Computed values

formula, symmetry, theory, cell volume per atom [Å3/atom], experimental value
xenotime thulium(III) phosphate, -, optB88-vdW, 11.7, volume = 11.62 Å³/atom (diffraction)
monoclinic SrMgF4 (strontium magnesium tetrafluoride), P21, PBE, 13.9, "volume = 13.20 Å³/atom (150 K, diffraction)"
L12 PdCu3, -, "PET-MAD (a learned potential that was trained on r2SCAN), at its own relaxed structure and not DFT's", 12.4, volume = 12.56 Å³/atom (diffraction)
CuV2S4, Fd-3m, PBE+D3, 16.3, -
orthorhombic BaAg2SnS4, I222, BEEF-vdW, 26.8, volume = 24.78 Å³/atom (diffraction)
orthoferrite YbFeO3, Pnma, r2SCAN+U, 11.0, volume = 11.01 Å³/atom (diffraction)
fcc iridium, Fm-3m, MS2, 13.9, volume = 14.15 Å³/atom (diffraction)
cubic ferrous disulfide, -, r2SCAN+rVV10, 13.0, volume = 13.24 Å³/atom (diffraction)
α-gadolinium dicarbide, -, optB86b-vdW, 14.3, -
SrFe2As2, I4/mmm, optB86b-vdW, 18.3, volume = 19.04 Å³/atom (diffraction)
AlTi4N3, P63/mmc, PBE0, 11.1, volume = 11.33 Å³/atom (diffraction)
BaCoF4, Cmc21, HSE06, 15.3, "volume = 15.11 Å³/atom (296 K, diffraction)"